DFT results

Crystal, Space group, System, Functional, Remark, Result, experiment
Sc4AlN5, C2/m, -, r²SCAN, -, electron effective mass m* 0.30 m_0, -
beta-Ge3N4, -, "point defect Va_N^{0} (site 1 of 2), N-rich limit, 28-atom supercell", SevenNet-l3i5 (machine-learned potential), -, energy of formation 2.10 eV, -
Sr3Zn4Sb4, No. 12, "point defect Va_Sb^{0} (6-fold site), relative to the pure elements, supercell of 33 atoms", PET-OMAD-S (machine-learned potential), -, energy of formation -0.16 eV, -
ZrRuP, Pnma, "Hf substituting for Zr, 12.5% Hf", r²SCAN, -, density of states within about 0.4 eV of the Fermi energy 0.512 states/eV per atom, -
Ga2AsN, P-4m2, -, PBE, -, volume per atom 17.5 Å^3/atom, -
orthorhombic CaCl2, Pnnm, -, PBEsol, -, a 6.199 angstrom; b 6.418 angstrom; c-axis length 4.128 angstrom, "a = 6.261, b = 6.429, c = 4.167 Å (298 K, X-ray powder diffraction, on the paper's own axes)"
HfVSe4, No. 14, -, PBEsol, -, volume per atom 21.3 Å^3/atom, -
(11-20)-oriented Al2PAs surface, No. 160, 17.7 Å thick film, PBEsol, -, electron affinity 4.58 eV, -
GeSe2, I-42d, "(110) surface, 6.4 Å film", PBE, -, mean nearest-neighbor separation 2.318 angstrom; film thickness t from the outermost nuclear positions 6.790 angstrom; shortest nearest-neighbor distance 2.218 angstrom, -
Ir2PtCu2Al3, No. 35, "point defect Zn_Pt, on 1 of 4 sublattice sites", PBE, -, energy of substitution 0.21 eV, -
Mg2SnSiN4, No. 82, "point defect S_N, on 1 of 20 sublattice sites", PBE, -, energy of substitution 1.67 eV, -
Sb2S3, -, 2D sheet, HSE06+D3(BJ), -, electron affinity 3.94 eV, -
Ta2Nb2AsP3, No. 8, "point defect Mo_Ta (site 2 of 4), dopant: Mo, 12.5%", PBEsol, -, "a 11.80 angstrom; b 3.342 angstrom; c-axis length 13.36 angstrom; doped-site bond distance d_avg, averaged over the 6 nearest neighbours 2.527 angstrom; relative change in volume per atom -0.536 %", -
(10-10)-oriented GaAl5N6 surface, No. 157, 9.4 Å thick film, LDA, doubtful: it includes the strain energy of another functional's geometry, E_surf 2.55 J m-2, -
zinc-blende GaBi, -, "point defect Cu_i^{0}, Ga-rich limit, 32-atom supercell", PBE, -, energy of formation 1.09 eV, -
(100)-oriented Ga2Al3PAs4 surface, No. 119, 8.0 Å thick film, PBEsol, -, ionization potential (IP) 5.25 eV, -
RuCoSi4, C2/m, -, MACE-MPA-0 (machine-learned potential), without LO-TO splitting, highest-frequency Γ mode without LO–TO splitting 359 cm-1, -
CoP3, Im-3, "neutral Co vacancy, 32-atom cell, Co-rich", LAK, doubtful: it includes the strain energy of another functional's geometry, energy of formation 5.13 eV, -
Si2GeO6, No. 21, -, PBE, -, volume per atom 14.9 Å^3/atom, -
(11-20)-oriented hexagonal close-packed Rh surface, -, 6.8 Å thick film, LDA, -, density of states within about 0.2 eV of the Fermi energy 2.007 states/eV per atom, -
Al6SbAs4P, No. 8, -, BLYP, -, electron effective mass m* 0.18 m_0, -
SnGeO4, No. 3, -, r²SCAN, -, density 4.365 g/cm³; mean nearest-neighbor separation 1.795 angstrom; a 5.117 angstrom; b 5.749 angstrom; c-axis length 9.919 angstrom; interaxial angle β in the conventional cell 93.04 degrees, -
3R-MoS2, R3m, "sheet, 4 layers", PBE+D2, -, orientationally averaged effective hole mass (harmonic average) 0.695 m_0, -
(111)-oriented L12 Fe3Pt surface, -, 4.2 Å thick film, LDA (VWN), -, net magnetic moment μ 2.17 μB per atom, -
(11-20)-oriented L11 PtCo surface, -, 4.1 Å thick film, PBE, doubtful, density of states within about 0.2 eV of the Fermi energy 1.531 states/eV per atom, -
HfZr2CN2, No. 156, -, MACE-MPA-0 (machine-learned potential), -, Voigt–Reuss–Hill shear modulus 162.2 GPa; Young's modulus (Voigt–Reuss–Hill average) 402.7 GPa; elastic constant C11 472.6 GPa; elastic constant C12 149.2 GPa; elastic constant C13 164.0 GPa; elastic constant C33 437.0 GPa, -
1T-TiSe2, -, "point defect Bi_Ti, on 1 of 9 sublattice sites", PBE+D3(BJ), -, density of states within about 0.4 eV of the Fermi energy 0.353 states/eV per atom, -
TiS2, -, "point defect Va_Ti^{0} in a sheet, 48 atoms per supercell", r²SCAN, "doubtful: the moment doesn't fit the electron count, so bands are partly filled on this k-mesh", total magnetic moment per cell 1.5 μB; highest spin magnetic moment among all atomic sites 0.192 μB, -
Bi4Te3Se3, -, "point defect Te_Se^{0} (3-fold site) in a sheet, 20 atoms per supercell", r²SCAN, doubtful, electron affinity 4.67 eV, -
GeSi3C3Sn, No. 25, "point defect Va_Sn^{0}, relative to the pure elements, supercell of 32 atoms", PBE+D3(BJ), doubtful: it includes the strain energy of another functional's geometry, energy of formation 0.41 eV, -
SbBN2, R3m, "(11-20) surface, 8.6 Å film", PBEsol, "doubtful: the cells may differ in a second way, such as a distortion that only some of them made, so their differences needn't come from the stated change", E_surf -2.76 J m-2, -
Ce2BiO2, I4/mmm, "(101) surface, 7.6 Å film", PBEsol, doubtful, density of states within about 0.2 eV of the Fermi energy 2.093 states/eV per atom; spin polarisation in the vicinity of the Fermi level 91.94 %, -